C16H6AuCuF10N2 (P1): theory against experiment

Volume
- measured: 12.25 Å³/atom (173 K, diffraction)
- calculated, r2SCAN+rVV10: 11.23 Å³/atom